Calculated properties

| compound | symmetry | case | method | remark | result | expt. |
|---|---|---|---|---|---|---|
| In2Ga3AlN6 | Cm | ε_biax = +2.4% in the (100) plane | PBE | - | hole effective mass (harmonic mean over directions) 0.296 mₑ; energy difference ΔE with respect to the unstrained lattice 12.39 meV per atom; direction-averaged in-plane stress σip (positive for tension) 6.305 GPa | - |
| RhCo | Pm-3m | - | PBE | - | formation enthalpy 0.2 eV atom⁻¹ | - |
| Nb2TiRe | P2/m | +2.4% biaxial strain in the (001) plane | PET-OMAD-S (machine-learned potential) | - | lowest Γ-point phonon frequency excluding acoustic modes (imaginary reported as negative) 135.9 cm⁻¹ | - |
| NaCl-type SnP | - | - | PBEsol | - | bulk elastic modulus 83 GPa | - |
| CaGd2Au7Si4 | Pnnm | - | PBE+U | - | volume per atom 19 Å^3/atom | - |
| Sr2Mn7F18 | P-1 | - | PBE+U | - | largest local spin magnetic moment μ_spin 4.670 μ_B | - |
| NbRu2IrO8 | Imm2 | - | MACE-MPA-0 (machine-learned potential) | - | Hill-averaged shear modulus GH 61.75 GPa; aggregate Young's modulus Y (VRH) 170.4 GPa; Poisson's ratio from the Hill-averaged bulk and shear moduli 0.380; longitudinal sound speed in the polycrystalline material 6.521 km s⁻¹; S-wave velocity of the polycrystalline material 2.868 km s⁻¹; Debye temperature (elastic) 429.1 K | - |
| ScGaN2 | P3m1 | ε_biax = +2% in the (11-20) plane | PBE | - | energy difference ΔE with respect to the unstrained lattice 7.682 meV per atom; direction-averaged in-plane stress σip (positive for tension) 4.805 GPa | - |
| HgZnSeTe | P3m1 | +3% biaxial strain in the (11-20) plane, other dimensions held | Stillinger-Weber (force field) | - | lowest Γ-point phonon frequency excluding acoustic modes (imaginary reported as negative) 55.60 cm⁻¹ | - |
| Ti2CS2 | I4/mmm | P = 4 GPa | LDA | doubtful | DOS near EF (about ±0.2 eV) 0.290 states/eV per atom | - |
| SiO2 | P6222 | uniaxial strain ε = +4.5% along [1-100] | PBEsol | - | volume per atom 14 Å^3/atom | unstrained SiO2 (P6222): volume = 13.23 Å³/atom (diffraction) |
| TiWGe | P-62m | - | r²SCAN | - | DOS near EF (about ±0.2 eV) 0.766 states/eV per atom | - |
| PtPdZn2 | Pmmm | ε_biax = -2% in the (001) plane | PBEsol | - | distance from Pt to its farthest first-shell neighbor 2.905 Å; relative change in the (001) interplanar spacing 2.002 % | - |
| GeSc2SeTe3 | Imm2 | uniaxial strain ε = +3% along [001] | PBEsol | - | unit-cell parameter a 5.677 Å; unit cell dimension b 5.716 Å; lattice parameter c 11.80 Å; crystal density 5.415 g/cm³; ⟨dNN⟩ 2.785 Å; minimum distance from Se to its nearest neighbors 2.683 Å | - |
| WSnS4 | P-3m1 | - | PBE+D3(BJ) | - | formation enthalpy -0.5 eV atom⁻¹ | - |
| h-BN | P63/mmc | uniaxial strain ε = +0.8% along [1-100] | rev-vdW-DF2 | - | volume per atom 9 Å^3/atom | unstrained BN (P63/mmc): volume = 9.04 Å³/atom (diffraction) |